{"compound": "Pt2GeSi", "space_group": "P21", "method": "PBE", "electronic density of states near the Fermi level (within about 0.2 eV) [states/eV per atom]": 0.315}
{"compound": "Ni4Pt3", "space_group": "C2/m", "system": "ISPIN = 1", "method": "PBE", "V/N [A^3/atom]": 13.1}
{"compound": "NbTa2TiO8", "space_group": "Imm2", "method": "r2SCAN", "electronic density of states near the Fermi level (within about 0.4 eV) [states/eV per atom]": 0.374, "spin polarization around the Fermi energy [%]": 35.27, "highest spin magnetic moment among all atomic sites [Bohr magnetons]": 0.538}
{"compound": "NiPt7GeSi7", "space_group": "Pm", "system": "uniaxial [010] strain of +1.2%", "method": "PBE", "V/N [A^3/atom]": 15.2}
{"compound": "ordered WS1.5Se0.5", "system": "2D form, uniaxial ΔL/L_0 = -0.5% along the in-plane direction orthogonal to a shortest lattice vector", "method": "GFN1-xTB (tight binding)", "calculated E_g (direct) [eV]": 2.176}
{"compound": "Ta7W", "space_group": "P2/m", "method": "PBEsol", "V/N [A^3/atom]": 17.4}
{"compound": "14H-SiC", "method": "WC", "V/N [A^3/atom]": 10.5, "expt.": "volume 10.35 Å³/atom (diffraction)"}
{"compound": "FeCoNi2", "space_group": "Pmm2", "method": "SevenNet-0 (machine-learned potential)", "remark": "without LO-TO splitting", "highest phonon wavenumber at q = 0 (without LO–TO splitting) [cm⁻¹]": 264}
{"compound": "ZrAgSi2", "space_group": "P4/nmm", "method": "LAK", "calculated band gap [eV]": 0.00}
{"compound": "wurtzite InSb", "space_group": "P63mc", "system": "started as wurtzite", "method": "r2SCAN+SOC", "calculated band gap [eV]": 0.00, "expt.": "InSb (F-43m): band gap 0.16 eV"}
{"compound": "ordered GaP0.5As0.5", "space_group": "P3m1", "system": "P3m1 configuration, 17% heteroatomic pairs", "method": "r2SCAN+D3(BJ)", "V/N [A^3/atom]": 21.4}
{"compound": "AlYN2", "space_group": "P3m1", "method": "LDA", "hole effective mass (harmonic mean over directions) [m0]": 2.010}
{"compound": "ordered W0.25Mo0.75N", "space_group": "P-3m1", "method": "PBE", "formation enthalpy [eV/atom]": -0.43}
{"compound": "ScYB2O6", "space_group": "R-3", "system": "under biaxial strain of +3% in the (0001) plane", "method": "PBE", "hole effective mass (harmonic mean over directions) [m0]": 1.771, "strain energy per atom [meV per atom]": 17.09, "direction-averaged in-plane stress σ_ip (positive for tension) [GPa]": 8.300}
{"compound": "IrLaKO4", "space_group": "I4mm", "method": "r2SCAN", "remark": "doubtful: it includes the strain energy of another functional's geometry", "formation enthalpy [eV/atom]": -2.06}
{"compound": "MgLu4Ni", "space_group": "F-43m", "method": "PBE", "V/N [A^3/atom]": 24.6}
{"compound": "TiNi4SiO8", "space_group": "F-43m", "system": "uniaxial [001] strain of +0.8%", "method": "PBEsol", "mass per unit volume [g/cm3]": 5.375, "average nearest-neighbor distance [Å]": 1.824, "shortest bond length from O to its first coordination sphere [Å]": 1.674, "longest O bond length in the first coordination shell [Å]": 2.008, "average transverse strain [%]": -0.267}
{"compound": "LiPO3", "space_group": "R3m", "method": "SevenNet-l3i5+D3(BJ) (machine-learned potential)", "lowest q = 0 optical phonon frequency ν_opt (minus sign if imaginary) [cm⁻¹]": -72.49}
{"compound": "Ta2LiRbO6", "space_group": "Pmm2", "system": "uniaxial [100] strain of +2%", "method": "PBEsol", "longest Li bond length in the first coordination shell [Å]": 2.102, "average transverse strain [%]": -0.401}
{"compound": "wurtzite BN", "system": "under biaxial strain of +1.2% in the (0001) plane", "method": "PBE+D4", "lowest q = 0 optical phonon frequency ν_opt (minus sign if imaginary) [cm⁻¹]": 471.5}
{"compound": "AlMo4Mg", "space_group": "C2/m", "system": "ε_biax = +2.4% in the (001) plane, all other strains zero", "method": "PBE+SOC", "electronic density of states near the Fermi level (within about 0.2 eV) [states/eV per atom]": 0.759}
{"compound": "rock-salt NaBr", "space_group": "Fm-3m", "system": "-3.6% biaxial strain in the (001) plane, other dimensions held", "method": "HSE06@PBE", "calculated E_g (direct) [eV]": 5.545, "expt.": "unstrained NaBr (NaCl structure, Fm-3m): band gap 7.5 eV (approximate value)"}
{"compound": "GaAlBi2", "space_group": "P-4m2", "method": "PBE0", "calculated E_g (direct) [eV]": 0.665}
{"compound": "GaSc6Te2", "space_group": "P-62m", "method": "SevenNet-l3i5 (machine-learned potential)", "Voigt–Reuss–Hill shear modulus [GPa]": 24.13, "E_VRH [GPa]": 65.15, "elastic stiffness constant C11 [GPa]": 101.2, "elastic stiffness constant C12 [GPa]": 65.32, "elastic stiffness constant C13 [GPa]": 53.55, "elastic stiffness constant C33 [GPa]": 104.5}